Calculated properties

Rb$_{4}$SnO$_{4}$ in P$\bar{1}$ (+3% [100] uniaxial strain) was studied in DFT (PBE), where its cell volume per atom equals 23.9 Å3/atom. Measurements on unstrained Rb4SnO4 (P-1) find a volume of 22.45 Å³/atom (293 K, diffraction).
TcN in P6$_{3}$/mmc (biaxially strained by +2.4% in the (0001) plane) was studied in CHGNet 0.3.0 (machine-learned potential), where its cell volume per atom equals 10.0 Å3/atom.
Within DFT (PBEsol), Mg$_{3}$CuO$_{4}$ in Pm$\bar{3}$m is found to have a density of states within about 0.2 eV of the Fermi energy of 0.170 states/eV per atom, a G$_{VRH}$ of 108.5 GPa, a Young's modulus (Voigt–Reuss–Hill average) of 269.1 GPa, an elastic stiffness c11 of 295.9 GPa, an elastic stiffness c12 of 110.4 GPa and an elastic stiffness c44 of 120.5 GPa.
An atomically thin sheet of GeScSbTe$_{4}$ was studied in DFT (PBEsol) (remark: doubtful), where its vacuum work function equals 5.01 eV.
SnGeO2 in Cmc21 (at 3 GPa) was studied in rev-vdW-DF2, where its longest Sn–X distance (X = first-shell neighbor) equals 2.426 Å and its (V − V$_{0}$)/V$_{0}$ equals -8.096 %.
Within rev-vdW-DF2, Hf$_{3}$Si$_{3}$C$_{4}$Ge$_{2}$ in P3m1 is found to have a density of states within about 0.4 eV of the Fermi energy of 0.284 states/eV per atom.
Within r2SCAN meta-GGA, Nb$_{3}$VC$_{3}$Si in P3m1 is found to have an a of 3.134 Å, a lattice constant c of 22.53 Å, a density of 6.822 g cm⁻³, a mean distance to the closest neighbouring atom of 2.226 Å, a minimum first-shell coordination distance d$_{min}$ of C of 2.057 Å and a longest C–X distance (X = first-shell neighbor) of 2.250 Å.
Within r2SCAN meta-GGA, ordered Cd$_{0.5}$Zn$_{0.5}$Sn$_{2}$O$_{5}$ in Amm2 (lattice parameters set to MgZnSn$_{4}$O$_{10}$ values) is found to have a mean distance to the closest neighbouring atom of 2.007 Å and a ⟨d⟩ from the Cd site to its 6 NNs of 2.254 Å.
PbCu$_{2}$O$_{2}$ in I4$_{1}$/amd was studied in MACE-MPA-0 (machine-learned potential), where its cell volume per atom equals 15.4 Å3/atom. As measured, PbCu2O2 (C2/c) has a volume of 15.08 Å³/atom (diffraction).
Within DFT (PBE), In2B2N3As in Cm (at 5 GPa) is found to have a longest As–X distance (X = first-shell neighbor) of 2.132 Å and a (V − V$_{0}$)/V$_{0}$ of -3.901 %.
TiO$_{2}$ in Pnma (under biaxial strain of -4.5% in the (001) plane, other dimensions fixed) was studied in DFT (PBEsol), where its mean distance to the closest neighbouring atom equals 1.811 Å, its minimum first-shell coordination distance d$_{min}$ of Ti equals 1.765 Å and its longest Ti–X distance (X = first-shell neighbor) equals 1.999 Å.
Fe$_{3}$Co$_{2}$Ni$_{7}$ in Pmmm (under biaxial strain of -3% in the (001) plane, other dimensions fixed) was studied in DFT (PBE), where its theoretical band-gap energy equals 0.00 eV.
ordered CsCdCl$_{1.5}$Br$_{1.5}$ in Pmm2 was studied in r2SCAN meta-GGA, where its conduction-band effective mass equals 0.23 m0.
Within r²SCAN+D3(BJ), GaAlP2 in R3m is found to have a cell volume per atom of 20.4 Å3/atom.
Mg$_{2}$ZnO$_{3}$ in P$\bar{3}$m1 (under biaxial strain of -2.4% in the (0001) plane, other dimensions fixed) was studied in DFT (PBEsol), where its theoretical minimum direct band gap equals 3.417 eV.
Within DFT (PBEsol), SnCSi2O8 in Immm is found to have a softest optical mode frequency at q = 0 (negative if unstable) of -446.2 cm^-1, a one-third of the trace of the high-frequency dielectric tensor of 4.785 and a directionally averaged long-wavelength refractive index of 2.187.
Sr2RuSnO6 in P4/mcc was studied in DFT (PBEsol), where its cell volume per atom equals 12.6 Å3/atom.
Pb3HfZrTiO9 in P3m1 (+2% biaxial strain in the (0001) plane, other dimensions held) was studied in r2SCAN meta-GGA, where its mean distance to the closest neighbouring atom equals 2.086 Å and its minimum first-shell coordination distance d$_{min}$ of Ti equals 1.919 Å.
La$_{3}$Ti$_{2}$N$_{3}$O$_{4}$ in I$\bar{4}$m2 (P = 8 GPa) was studied in PBEsol0, where its theoretical minimum direct band gap equals 2.846 eV.
Within DFT (PBE), ordered In$_{0.5}$Ga$_{0.5}$As$_{0.25}$Sb$_{0.75}$ in Imm2 (P = 0.5 GPa) is found to have a cell volume per atom of 27.2 Å3/atom.
Within PET-OMat-S (machine-learned potential), hedenbergite (CaFeSi$_{2}$O$_{6}$) (-0.75% [001] uniaxial strain) is found to have a cell volume per atom of 11.7 Å3/atom. Experiment gives unstrained CaFeSi2O6 (C2/c) a volume of 11.27 Å³/atom (297 K, diffraction).
alpha-quartz GeO$_{2}$ was studied in LDA+U (remark: doubtful), where its harmonic average of the effective mass of holes over crystal directions equals 7.944 m0.
Ba2AgInO4 in P4/mmm was studied in DFT (PBE), where its ΔE$_{f}$ equals -1.85 eV per atom.
Within PBE+D3(BJ), ordered Sn$_{0.75}$Ge$_{0.25}$O$_{2}$ in P2/m is found to have a theoretical band-gap energy of 1.84 eV.
AgCu$_{2}$Ga in F$\bar{4}$3m was studied in optB88-vdW, where its ΔE$_{f}$ equals 0.07 eV per atom.
Sr$_{2}$HfSnO$_{6}$ in P4/mmm was studied in DFT (PBEsol), where its conduction-band effective mass equals 0.32 m0.
cubic perovskite PbZrO$_{3}$ was studied in PBE+U, where its theoretical minimum direct band gap equals 2.438 eV.
Within SCAN, Co$_{2}$PI in P$\bar{6}$m2 is found to have a density of states within about 0.2 eV of the Fermi energy of 0.654 states/eV per atom and an average Fermi velocity of 3.264 10⁵ m/s.
rock-salt PbSe in Fm$\bar{3}$m was studied in DFT (PBEsol), where its theoretical band-gap energy equals 0.32 eV. Experimentally, it has a band gap of 0.28 eV (300 K).
Within DFT-LDA, SnO2 in P6222 is found to have a conduction-band effective mass of 0.40 m0. In experiments on SnO2 (P42/mnm), the electron mass is 0.3 m_e (density-of-states).
Within r2SCAN meta-GGA, Zn$_{4}$Ta$_{2}$O$_{9}$ in P$\bar{3}$c1 (biaxially strained by -0.5% in the (0001) plane) is found to have a harmonic average of the effective mass of holes over crystal directions of 1.475 m0, a strain-induced change in total energy of 0.596 meV/atom and an average in-plane stress (σ$_{xx}$ + σ$_{yy}$)/2 (tensile > 0) of -1.768 GPa.
Within PBE+U, MnTl₂C₂O₆ in R-3 is found to have a maximum local spin moment of 4.650 μ_B.